| Compound | Space group | System | experimental value | Theory | Remark | Result |
|---|---|---|---|---|---|---|
| cubic Laves phase CaAl2 | - | - | Young's modulus 85.5 GPa (nanoindentation), C11 97 GPa | rVV10 | - | G (polycrystalline average) 41.8 GPa; Young's modulus (isotropic average) 101 GPa; isotropic transverse contraction ratio 0.210; elastic constant C11 115 GPa; elastic constant C12 29.9 GPa; elastic constant C13 29.9 GPa |
| AlB2-type CrB2 | P6/mmm | - | C33 343.3 GPa (single crystal, 300 K, rectangular parallelepiped resonance), C44 143.1 GPa (single crystal, 300 K, rectangular parallelepiped resonance), C66 233.2 GPa (single crystal, 300 K, rectangular parallelepiped resonance) | LDA | - | elastic constant C33 400 GPa; elastic constant C44 195 GPa; elastic constant C66 186 GPa |
| hexagonal RhPb intermetallic | P6/mmm | - | volume 20.61 Å³/atom (diffraction) | r2SCAN+rVV10 | - | cell volume per atom 21 A^3/atom |
| PrAlO3 | R-3c | - | static permittivity 23.2 (at microwave frequency) | RPBE | - | ε(0) 30 |
| hexagonal BiTeCl | P6_3mc | - | formation enthalpy -165.2 kJ/mol (298 K, from decomposition vapour pressure data) | optB88-vdW | - | enthalpy of formation -0.7 eV per atom |
| α-CsCl | Pm-3m | - | static permittivity 7.2 (table mostly at 300 K) | r2SCAN | - | ε(0) 7 |
| thiospinel MnCr2S4 | - | - | saturation moment per atom 0.171 μB (spinel, canted Yafet-Kittel spin structure) | PBE+U | - | magnetization M 1.6 μB per atom |
| spinel CdCr2O4 | Fd-3m | structure relaxed with r2SCAN+D4 | electronic permittivity 4.6 (cubic spinel, single crystal, infrared reflectivity fit) | HSE06 | on the structure from r²SCAN+D4 | ε∞ 4.45 |
| α-Sn | - | - | C44 36.2 GPa (semiconducting form) | optB88-vdW | - | elastic constant C33 55.0 GPa; elastic constant C44 25.0 GPa; elastic constant C66 25.0 GPa |
| B2 IrAl | Pm-3m | - | - | revPBE | - | cell volume per atom 14 A^3/atom |
| Na2Ga2GeS6 | Fdd2 | - | band gap 3.29 eV (orthorhombic) | B3LYP | - | calculated minimum direct band gap 3.88 eV |
| orthorhombic Bi2I4O13 | P2_12_12_1 | - | - | r2SCAN0 | - | enthalpy of formation -0.5 eV per atom |
| Pb | Fm-3m | - | C44 14.4 GPa (single crystal, 293 K, adiabatic, vibrating rod resonance) | r2SCAN | - | elastic constant C44 17.4 GPa; elastic constant C66 17.4 GPa |
| alpha-BiTaO4 | - | - | a = 5.638, b = 11.773, c = 4.961 Å (diffraction, on the paper's own axes) | PBE | - | cell length a 5.739 angstrom; unit cell dimension b 11.917 angstrom; lattice constant c 5.041 angstrom |
| D019 Mn3Ge | - | - | ordered moment 2.4 μB (D0_19, for Mn, 77 K, composition Mn3.4Ge) | B3LYP | - | spin moment per Mn atom 4.14 Bohr magnetons |
| monoclinic B4C | Cm | - | - | r2SCAN+D4 | - | cell length a 8.738 angstrom; unit cell dimension b 5.588 angstrom; lattice constant c 5.042 angstrom; lattice parameter β 118.88 deg |
| CuAlTe2 | I-42d | - | a = 6.023, c = 11.923 Å (chalcopyrite, 300 K, X-ray powder diffraction) | r2SCAN | - | cell length a 6.042 angstrom; lattice constant c 12.011 angstrom |
| baddeleyite-type HfO2 | - | - | formation enthalpy -1145 kJ/mol (298 K, Barin thermochemical tables) | optB86b-vdW | - | enthalpy of formation -3.7 eV per atom |
| C14 TaFe2 | - | - | - | r2SCAN | - | spin moment per Fe atom 2.54 Bohr magnetons |
| CaTaO2N | Pmc21 | - | CaTaO2N (Pnma): optical gap 2.4 eV (powder, diffuse reflectance onset) | revPBE | - | calculated minimum direct band gap 1.97 eV |
| SrBi2Nb2O9 | Cmc21 | - | - | r2SCAN+D3 | - | ω_max(Γ) with LO-TO splitting 895 1/cm |
| Mg3Cd | P63/mmc | - | Debye temperature 290 K | vdW-DF2 | - | longitudinal elastic wave velocity 3.87 km/s; transverse acoustic velocity 1.99 km/s; Debye temp. 234 K |
| defect stannite HgIn2Te4 | - | - | bulk modulus 29.9 GPa (defect stannite, single crystal, ultrasonic pulse superposition) | vdW-DF-cx | - | compression modulus 29 GPa |
| Nb | - | - | longitudinal speed of sound 5.122 km/s (cubic, 0 K), transverse speed of sound 2090 m/s, Debye temperature 277 K (calorimetric, low-temperature specific heat) | PBE+D3 | - | longitudinal elastic wave velocity 5.02 km/s; transverse acoustic velocity 1.85 km/s; Debye temp. 233 K |
| C15 YFe2 | Fd-3m | - | ordered moment 1.77 μB (MgCu2 type, for Fe) | rev-vdW-DF2 | - | spin moment per Y atom 0.28 Bohr magnetons; spin moment per Fe atom 1.78 Bohr magnetons |
| hexagonal Mn3Sn intermetallic | P6_3/mmc | - | bulk modulus 64.5 GPa (hexagonal kagome, antiferromagnetic, single crystal, 300 K, resonant ultrasound spectroscopy) | r2SCAN+D4 | - | compression modulus 73 GPa |
| cubic Ru2VGe (ruthenium vanadium germanide) | Fm-3m | - | - | PET-OMat (a learned potential that was trained on PBE), at its own relaxed structure and not DFT's | - | enthalpy of formation -0.3 eV per atom |
| hexagonal Sc5Pb3 intermetallic | P6_3/mcm | - | formation enthalpy -490 kJ/mol (give or take 0.03, by direct synthesis calorimetry) | vdW-DF3-opt2 | - | enthalpy of formation -0.5 eV per atom |
| orthorhombic Ba2BiInS5 (barium bismuth indium sulfide) | Cmc2_1 | lattice parameters and atomic positions from r2SCAN+rVV10 | band gap 1.55 eV | LAK | - | calculated VBM–CBM gap 2.2 eV |
| full-Heusler Pd2TiSn | - | - | - | LAK | - | magnetization M 0.0 μB per atom |
| orthorhombic KNb3O8 (potassium niobium oxide) | Cmcm | - | volume 14.91 Å³/atom (diffraction) | AM05 | - | cell volume per atom 15 A^3/atom |
| pyrite-type NiSe2 | Pa-3 | - | volume 17.67 Å³/atom (diffraction) | PET-OMat (a learned potential that was trained on PBE), at its own relaxed structure and not DFT's | - | cell volume per atom 18 A^3/atom |